Computed values

GGA-PBEsol predicts that Zr3Co3Ge2Si (space group P-6) has an E_f of -0.77 eV/atom. GGA-PBEsol gives TiNiGe2Si2 (space group C2) an atomic volume of 14.1 Å³ per atom. LDA predicts that antifluorite Be2C (+2.4% biaxial strain in the (110) plane, other dimensions held) has an elastic strain energy of 11.72 meV/atom and a mean in-plane stress σ∥ (positive = tensile) of 12.82 GPa. Experimentally, Zn2P2O7 (C2/c) has a volume of 10.96 Å³/atom (diffraction). GGA-PBE predicts that β-Zn2P2O7 (space group C2/m) has an atomic volume of 11.2 Å³ per atom. SevenNet-l3i5 (machine-learned potential) gives ordered Sc0.75Al0.25N (space group Pm-3m) an atomic volume of 10.9 Å³ per atom. GGA-PBE gives RuCoRh (space group I4mm) (on the lattice of RuCoNi) a N(E) within ~0.2 eV of EF of 1.162 states/eV per atom, an avg. Fermi velocity vF of 4.058 10⁵ m/s, a spin polarization near the Fermi level of 4.87 % and a max. atomic spin moment ms of 0.234 μ_B. GGA-PBE predicts that CoRuSi2Ge2 (space group R-3m) has an E_f of -0.13 eV/atom. SCAN gives ordered W0.75Mo0.25Ge0.75Si1.25 (space group Cm) (-1.6% uniaxial strain along [001]) a calculated VBM–CBM gap of 0.00 eV. GGA-PBE gives VNbC2 (space group R-3m) a N(E) within ~0.2 eV of EF of 0.450 states/eV per atom and an avg. Fermi velocity vF of 4.684 10⁵ m/s. When WC (P-6m2) is measured, the volume is 10.38 Å³/atom (diffraction). BLYP gives alpha-WC an atomic volume of 11.0 Å³ per atom. MACE-MPA-0+D3(BJ) (machine-learned potential) predicts that ordered TlTa0.5Nb0.5O3 (space group P4/mmm) has a shear modulus (VRH average) of 88.12 GPa, an aggregate Young's modulus Y (VRH) of 231.3 GPa, a c11 of 348.6 GPa, a c12 of 132.7 GPa, a c13 of 134.1 GPa and a c33 of 350.4 GPa. rev-vdW-DF2 gives Ge2As2STe4 (space group R3m) (+1% biaxial strain in the (0001) plane) an atomic volume of 27.0 Å³ per atom. LDA predicts that GaAlPAs (space group R3m) (+0.5% biaxial strain in the (11-20) plane) has an atomic volume of 21.2 Å³ per atom. In experiments on Ni2MnIn (Fm-3m), the volume is 13.96 Å³/atom (diffraction). AM05 predicts that Ni2MnIn (space group Fm-3m) has an atomic volume of 13.4 Å³ per atom. r²SCAN gives ordered Ba0.5Sr0.5ZrO3 (space group Imm2) (at 20 GPa) (remark: doubtful) a directional harmonic mean hole mass ⟨1/mh*⟩⁻¹ of 5.496 mₑ. SCAN gives AlTaO4 (space group Cmmm) a calculated Eg (direct) of 2.322 eV.